Calculated properties

HSE06@PBE predicts that wurtzite ZnS in P63mc (started as wurtzite) has a theoretical smallest direct gap of 3.467 eV. Experiment gives ZnS (P63mc) a band gap of 3.91 eV (2H, 2 K, gap at Gamma).
GW (G0W0@PBE) predicts that zinc blende aluminium arsenide (-2.25% equibiaxial strain in (001)) has a theoretical smallest direct gap of 3.094 eV. When unstrained AlAs (F-43m) is measured, the smallest direct gap is 3.02 eV (at room temperature).
HSE06@PBE gives cubic antiperovskite K3BrO a theoretical smallest direct gap of 2.417 eV.
HSE06@PBE predicts that InB3N4 in P-43m has a theoretical smallest direct gap of 4.704 eV.
PBEsol gives rock-salt BaSe in Fm-3m (at 2 GPa) a theoretical smallest direct gap of 1.891 eV. Experiment gives BaSe (NaCl type, Fm-3m) at ambient pressure a smallest direct gap of 3.66 eV (single crystal, 2 K, direct gap at X point).
RPBE gives cubic aluminum monophosphide (+2% equibiaxial strain in (001)) a theoretical smallest direct gap of 2.734 eV. In the lab, unstrained AlP (F-43m) shows a smallest direct gap of 3.62 eV.
TPSS predicts that wurtzite germanium carbide (at 4.5 GPa) has a theoretical smallest direct gap of 3.154 eV.
HSE06@PBE predicts that MgHg2Te3 in I-4m2 (fixed MgCd2Te3 cell) has a theoretical smallest direct gap of 0.931 eV.
HSE06 predicts that zinc blende gallium monophosphide in F-43m (-2% equibiaxial strain in (111)) has a theoretical smallest direct gap of 3.015 eV. When unstrained GaP (F-43m) is measured, the smallest direct gap is 2.88 eV.
optB88-vdW predicts that CaC2 in I4/mmm (+0.8% biaxial strain in the (100) plane) has a theoretical smallest direct gap of 2.406 eV.
HSE06 predicts that MgGeN2 in P3m1 (+1.6% biaxial strain in the (0001) plane) has a theoretical smallest direct gap of 1.246 eV. In experiments on MgGeN2 (Pna21), the band gap is 4.28 eV (film, optical transmittance).
HSE06@PBE gives SiS2 in P3221 a theoretical smallest direct gap of 3.510 eV.